{"formula": "VMoBr6 (vanadium molybdenum bromide)", "sg": "P-31m", "xc": "RPBE", "remark": "doubtful: it includes the strain energy of another functional's geometry", "ΔHf [eV per atom]": -0.72}
{"formula": "GeSi3O8", "sg": "Cmmm", "case": "+2.4% biaxial strain in the (001) plane", "xc": "GLLB-SC", "effective mass of electrons [m0]": 0.45}
{"formula": "ordered ZnSe0.5Te0.5", "sg": "P-4m2", "xc": "Stillinger-Weber (force field)", "V/N [Å3/atom]": 25.6}
{"formula": "KTlCr2F6", "sg": "Fm-3m", "case": "+3% biaxial strain in the (001) plane", "xc": "AM05", "maximum atom-resolved spin moment [μ_B]": 3.721, "ΔE vs. the undeformed cell [meV atom⁻¹]": 9.658, "direction-averaged in-plane stress σip (positive for tension) [GPa]": 3.417}
{"formula": "ordered Sn0.25Si0.75", "sg": "P-4m2", "case": "biaxially strained by -1.5% in the (001) plane", "xc": "LDA", "remark": "without LO-TO splitting", "top zone-centre optical mode [1/cm]": 472}
{"formula": "hexagonal rhenium diboride", "sg": "P6_3/mmc", "xc": "SCAN", "calculated band gap [eV]": 0.00}
{"formula": "cubic perovskite rubidium niobate", "xc": "r2SCAN", "effective mass of electrons [m0]": 0.42}
{"formula": "K2Na2H4SeS3", "sg": "Cm", "case": "applied [100]–[010] shear of +2.25%", "xc": "r2SCAN", "mean nearest-neighbour (NN) spacing [Å]": 1.861, "minimum first-shell distance around H [Å]": 1.344, "distance from hydrogen to the furthest atom in its first coordination sphere [Å]": 1.468}
{"formula": "Ga2CS", "sg": "P3m1", "xc": "LDA", "minimum optical phonon frequency ω_min at the Γ point (imaginary modes negative) [1/cm]": 99.94, "⟨ε∞⟩": 8.176, "n_avg (long-wavelength limit, mean over directions)": 2.859}
{"formula": "Fe-Pt-Ni compound Fe3Pt4Ni5", "sg": "Pmmm", "case": "-1.2% strain applied along the [001] axis", "xc": "EAM (force field)", "V/N [Å3/atom]": 12.0}
{"formula": "MgPb2TeO6", "sg": "Fm-3m", "case": "+0.5% biaxial strain in the (001) plane", "measured": "unstrained MgPb2TeO6 (Fm-3m): highest zone-centre phonon = 761 cm⁻¹ (powder, Raman)", "xc": "CHGNet 0.3.0 (machine-learned potential)", "remark": "without LO-TO splitting", "top zone-centre optical mode [1/cm]": 717}
{"formula": "GeSb2S2Te2", "sg": "R3m", "xc": "LDA", "V/N [Å3/atom]": 25.0}
{"formula": "B1 strontium telluride", "measured": "smallest direct gap = 3.6 eV (optical spectroscopy)", "xc": "HSE03", "calculated lowest direct band-gap energy E_dir [eV]": 3.035}
{"formula": "SrCaVO4 (strontium calcium vanadium oxide)", "sg": "I4mm", "case": "-2.4% strain applied along the [001] axis", "xc": "SevenNet-0 (machine-learned potential)", "ΔE vs. the undeformed cell [meV atom⁻¹]": 1.398, "uniaxial stress σ (positive in tension) [GPa]": -0.178}
{"formula": "Ga4AsPSb2", "sg": "Pm", "xc": "r2SCAN", "remark": "doubtful: the gap is so narrow that the bands may be inverted", "harmonic mean of the directional hole effective masses [m0]": 0.249}
{"formula": "Fe-Pd compound FePd4", "sg": "R-3m", "case": "same cell size and shape as FeCu4", "xc": "PBE", "mean nearest-neighbour (NN) spacing [Å]": 2.508, "mean distance d_avg of the 12 nearest atoms from the Pd site [Å]": 2.578}
{"formula": "InAl2NAs2", "sg": "I-4m2", "xc": "PBE", "calculated band gap [eV]": 0.00}
{"formula": "KMo3S3", "sg": "P63/m", "case": "-1.5% biaxial strain in the (0001) plane", "xc": "PBEsol", "V/N [Å3/atom]": 20.1}
{"formula": "LaAlPAs", "sg": "Pmm2", "xc": "PBEsol", "V/N [Å3/atom]": 28.0}
{"formula": "Pd3Nb2Te8", "sg": "Pbam", "xc": "r2SCAN", "V/N [Å3/atom]": 28.1}
{"formula": "Zn2SSe", "sg": "P3m1", "case": "-1% biaxial strain in the (0001) plane", "xc": "r2SCAN", "minimum optical phonon frequency ω_min at the Γ point (imaginary modes negative) [1/cm]": 62.59}
{"formula": "CaHf2W2S6 (calcium hafnium tungsten sulfide)", "sg": "P4/mmm", "xc": "PBEsol", "V/N [Å3/atom]": 19.0}
{"formula": "layered Li2MnO3", "sg": "C2/m", "case": "biaxially strained by +3% in the (001) plane", "xc": "mBJ", "remark": "doubtful", "harmonic mean of the directional hole effective masses [m0]": 3.024}
{"formula": "Fe3CoB4 (iron cobalt boride)", "sg": "Pm", "case": "+1% strain applied along the [001] axis", "xc": "PET-OMat-S (machine-learned potential)", "ΔE vs. the undeformed cell [meV atom⁻¹]": 0.613, "uniaxial stress σ (positive in tension) [GPa]": 2.501}